Task: estimate the LDA result for a (010) slab of orthorhombic Pd₂Au₃In₈ in Cmmm, #65 (13.0 Å film).
Answer: work function φ 4.48 eV

Q: What does r²SCAN give for a (11-20) slab of trigonal Sr₂CN₂F₂ in P-3m1, #164 (10.0 Å film)?
A: The conduction band minimum below the vacuum level is 0.79 eV.

Q: What does PBEsol give for trigonal MgYNi₂Ga₂ in P-3m1, #164?
A: The density of states within about 0.2 eV of the Fermi energy is 0.608 states/eV per atom.

Q: What does r²SCAN give for a (110) slab of antifluorite magnesium germanide in Fm-3m, #225 (6.7 Å film) (remark: doubtful: the gap is so narrow that the bands may be crossed or inverted)?
A: The computed energy gap is 0.08 eV.
Experiment gives bulk Mg2Ge (Fm-3m) a band gap of 0.54 eV (polycrystal).

Q: What does r²SCAN give for Pt substituting for Pd in RhPd3As8 in R-3 (1 in 6)?
A: The lattice parameter along the a axis is 8.475 angstrom, the c-axis lattice parameter is 10.44 angstrom, the average nearest-neighbor distance at the 6-coordinate dopant site is 2.516 angstrom and the relative change in volume per atom is -0.083 %.

Q: What does PBEsol give for rhombohedral La₂ZnVO₆ in R-3, #148?
A: The volume is 11.8 A^3/atom.

Q: What does optB88-vdW give for the point defect Seᵢ× in monoclinic CaMg₅Se₆ in C2/m, #12 (36-atom cell, from the pure elements) (remark: doubtful: it includes the strain energy of another functional's geometry)?
A: The ΔEf is 1.98 eV.

Q: What does PBEsol give for orthorhombic Ti₂Cr₂N₃ in Fmmm, #69?
A: The volume is 9.4 A^3/atom.

Q: What does HSE06 give for a (010) slab of monoclinic Zr₂Ti₃RuN₆ in C2/m, #12 (9.2 Å film)?
A: The work function φ is 2.74 eV.

Q: What does r²SCAN+D3(BJ) give for the point defect As_P× (site 1 of 6) in monoclinic Ga₃Al₅P₆As₂ in Pm, #6 (32-atom cell, from the pure elements) (remark: doubtful: it includes the strain energy of another functional's geometry)?
A: The ΔEf is 0.22 eV.

Task: estimate the HSE06 result for the point defect Vac_Sn× in tetragonal BaAu₂SnSb in I-4m2, #119 (25-atom cell).
Answer: density of states within about 0.4 eV of the Fermi energy 0.320 states/eV per atom

Task: estimate the v2-sregTM result for Nb substituting for Ta in ZrTaSe2Te2 in P-3m1 (8.33% Nb) (remark: doubtful: the cells may differ in a second way, such as a distortion that only some of them made, so their differences needn't come from the stated change).
Answer: density of states within about 0.4 eV of the Fermi energy 0.392 states/eV per atom

Task: estimate the r²SCAN result for TaVGe in Pnma.
Answer: density of states within about 0.4 eV of the Fermi energy 0.420 states/eV per atom

Task: estimate the PBEsol result for Ba2SrMg2As4 in C2/m.
Answer: volume 27.7 A^3/atom

Q: What does r²SCAN give for a (100) slab of tetragonal BaAu₂GaSi in P4/nmm, #129 (9.1 Å film)?
A: The work function φ is 3.59 eV.

Task: estimate the PBEsol result for a (110) slab of monoclinic Ti₆C₃O₂ in C2/m, #12 (4.3 Å film).
Answer: density of states within about 0.2 eV of the Fermi energy 0.766 states/eV per atom

Q: What does HSE06 give for In8SeS3 in Cm?
A: The volume is 25.5 A^3/atom.

Task: estimate the HSE06 result for hexagonal Ti₃Pt₂NiAl₃ in P-62m, #189.
Answer: Debye temperature from elastic constants 417.8 K

Q: What does r²SCAN give for Bi substituting for Sn in a sheet of HfMoSn2Se8 (1 in 6)?
A: The average nearest-neighbor distance at the 6-coordinate dopant site is 2.883 angstrom.

Task: estimate the HSE06 result for Ag substituting for Ti in ilmenite-type ZnTiO3 in R-3 (1 in 8) (remark: doubtful: the run may have ended in a false, metastable or unconverged electronic or spin state).
Answer: computed largest energy gap near the Fermi level 2.229 eV, computed energy gap between occupied and unoccupied states 0.000 eV and maximum site-projected spin moment 0.438 μ_B
Measurements on undoped ZnTiO3 (R-3) find a band gap of 3.1 eV.

Q: What does r²SCAN+SOC give for Cs2PbCl2Br2 in I4/mmm?
A: The harmonic mean of the directional hole effective masses is 0.392 mₑ.

Q: What does HSE06 give for tetragonal Ta₃B₂ in P4/mbm, #127 (remark: doubtful: it includes the strain energy of another functional's geometry)?
A: The heat of formation is -0.80 eV atom⁻¹.

Task: estimate the PET-MAD-S 1.6 (machine-learned potential) result for a (100) slab of tetragonal AuSn₅P₄ in I4/mmm, #139 (5.9 Å film) (remark: doubtful: the cells may differ in a second way, such as a distortion that only some of them made, so their differences needn't come from the stated change).
Answer: γ_surf 0.70 J/m^2

Task: estimate the r²SCAN result for a (100) slab of tetragonal Fr₂AsOF₅ in I4mm, #107 (6.4 Å film).
Answer: conduction band minimum below the vacuum level 1.84 eV

Q: What does r²SCAN+rVV10 give for a neutral He interstitial in VBr2 in P-3m1 (27-atom cell) (remark: not the ground state)?
A: The total magnetization of the cell is 27 μ_B and the maximum site-projected spin moment is 2.719 μ_B.

Q: What does r²SCAN give for O substituting for Se in 2H-TaSe2 in P63/mmc (1 in 16) (remark: doubtful: it includes the strain energy of another functional's geometry)?
A: The substitution energy is -2.20 eV.

Task: estimate the r²SCAN result for the point defect Zn_Ir (8-fold site) in tetragonal Ir₂PtNiAl₄ in P4mm, #99 (1 in 8).
Answer: substitution energy 2.26 eV

Q: What does r²SCAN+rVV10 give for monoclinic PtSnWS₆ in C2, #5?
A: The volume is 21.3 A^3/atom.

Task: estimate the optB88-vdW result for a (010) slab of monoclinic Cd₃ZnS₃Se in Cm, #8 (10.2 Å film) (remark: doubtful: it includes the strain energy of another functional's geometry).
Answer: γ_surf 0.45 J/m^2

Task: estimate the PET-OMat-S (machine-learned potential) result for Ta4CoRu7Al4 in P-43m.
Answer: volume 14.6 A^3/atom

Task: estimate the rVV10 result for a nanosheet of monoclinic titanium dibromide in C2/m, #12 (1 layer).
Answer: conduction band minimum below the vacuum level 4.30 eV

Task: estimate the PBEsol result for the (010) surface of MgMnF4 in C2/c (10.8 Å film).
Answer: magnetic moment per atom 0.83 μB/atom